First-principles data

Within PBE+U, V₄Ba₃KO₁₂ (Pmmm, No. 47) is found to have a maximum site-projected spin moment of 1.240 μ_B.
LiMn4O8 (R-3m) (-1% uniaxial strain along [0001]) was studied in DFT (PBEsol), where its maximum site-projected spin moment equals 2.314 μ_B, its ΔE vs. the undeformed cell equals 0.111 meV/atom and its uniaxial stress (tension positive) equals -0.369 GPa.
Co₅LiO₈ (Pmna, No. 53) was studied in r2SCAN meta-GGA, where its maximum site-projected spin moment equals 2.820 μ_B.
Within rev-vdW-DF2, Bi₂MnTe₄ (R-3m, No. 166) (biaxially strained by -3% in the (0001) plane) is found to have a maximum site-projected spin moment of 4.118 μ_B, a ΔE vs. the undeformed cell of 12.44 meV/atom and a mean in-plane stress (negative in compression) of -2.147 GPa. Measurements on unstrained Bi2MnTe4 (R-3m) find an ordered moment of 4.04 μB (for Mn, 10 K, neutron powder diffraction).